[GGA-PBE] MgP2Mo2O10 (P1): V/N = 12.7 Å3/atom
[PET-OMat-S (machine-learned potential)] AgAlB4C4 (P2/m): V/N = 9.6 Å3/atom
[GGA-PBEsol] Ta2NbN3 (Cm), under biaxial strain of +1% in the (001) plane: V/N = 10.8 Å3/atom
[GGA-PBEsol] CaSe3 (Pmm2): V/N = 25.4 Å3/atom
[RPBE] CoHf2 (Fm-3m): V/N = 20.1 Å3/atom
[MACE-MPA-0 (machine-learned potential)] lithium calcium orthosilicate (P3_121): V/N = 11.1 Å3/atom; vs expt.: Li2CaSiO4 (I-42m): volume 10.33 Å³/atom (diffraction)
[GGA-PBE] CuIn2Al3O8 (Cm), under biaxial strain of +1.6% in the (001) plane: V/N = 11.6 Å3/atom
[PET-OMat-S (machine-learned potential)] W3Ru3AlSi2 (P-62m): V/N = 14.4 Å3/atom
[GGA-PBE] Ta5NbN3 (Cm), under biaxial strain of +2% in the (001) plane: V/N = 13.8 Å3/atom
[GGA-PBE] LuNbC2 (R-3m): V/N = 12.5 Å3/atom
[GGA-PBEsol] InGa2AlSb4 (Cm): V/N = 30.1 Å3/atom
[PET-OMat-S+D3(BJ) (machine-learned potential)] Y2Al3B3N8 (Pm): V/N = 10.2 Å3/atom
[GGA-PBE] Cs2PbSnBr6 (P4/mmm): V/N = 42.4 Å3/atom
[LDA] w-boron nitride, under biaxial strain of +3% in the (0001) plane: V/N = 6.1 Å3/atom; vs expt.: unstrained BN (F-43m): volume 5.91 Å³/atom (diffraction)
[WC] Ti3Zn (Pmm2): V/N = 15.9 Å3/atom
[GGA-PBEsol] Pb3HgVP4 (P-43m), at 6 GPa: V/N = 24.3 Å3/atom